DFT results

Crystal & Space group & System & Theory & Remark & Result & measured \\
\hline
Ba2ScNaO4 & P4/mmm & - & LDA & without LO-TO splitting & ω_max(Γ) 566 1/cm & - \\
Ba2ZnCuAl6 & R-3m, #166 & - & PET-OMat-S (machine-learned potential) & - & lowest zone-centre optic mode frequency (negative when imaginary) -59.68 1/cm & - \\
MgPO3 & R-3 & - & LDA & doubtful: it includes the strain energy of another functional's geometry & formation energy from the elements -2.3 eV/atom & - \\
chalcopyrite ZnSiN2 & - & - & PET-MAD-S 1.6+D3(BJ) (machine-learned potential) & - & Voigt–Reuss–Hill shear modulus 121.8 GPa; Hill-averaged Young's modulus 306.2 GPa; C11 315.6 GPa; C12 151.0 GPa; C13 165.2 GPa; C33 293.6 GPa & - \\
LaCuO3 & R-3c & -1% biaxial strain in the (10-10) plane & HSE06 & - & volume 12 Å^3/atom & unstrained LaCuO3 (R-3c): volume = 11.54 Å³/atom (diffraction) \\
HgMn3S2Te2 & R3m, #160 & - & PBEsol+DMFT & not the ground state & largest long-lived d-shell local moment in the paramagnetic state 4.562 μB; highest instantaneous on-site magnetic moment of the d electrons 4.601 μB & - \\
BaCd2O3 & P-3m1 & - & PBEsol+D3 & doubtful & hole effective mass (harmonic mean over directions) 1.020 mₑ & - \\
In2B3As4Sb & Cm, #8 & - & MACE-MPA-0 (machine-learned potential) & - & volume 20 Å^3/atom & - \\
InB3N4 & P-4m2 & - & PET-OMat-S (machine-learned potential) & without LO-TO splitting & ω_max(Γ) 1084 1/cm & - \\
Rh2Sn3Pb & Fmm2 & at 12 GPa & r2SCAN & - & lattice parameter a 5.602 Å; b-axis length 9.018 Å; c lattice constant 8.869 Å; volumetric mass density 11.40 g/cm3; mean distance to the closest neighbouring atom 2.737 Å; shortest center-to-vertex distance in the Sn coordination polyhedron 2.722 Å & - \\
HfZrCu & I4mm, #107 & - & WC & - & formation energy from the elements -0.1 eV/atom & - \\
As2Se3 & C2/m & -1.5% uniaxial strain along [100] & rVV10 & - & lowest zone-centre optic mode frequency (negative when imaginary) 45.29 1/cm & - \\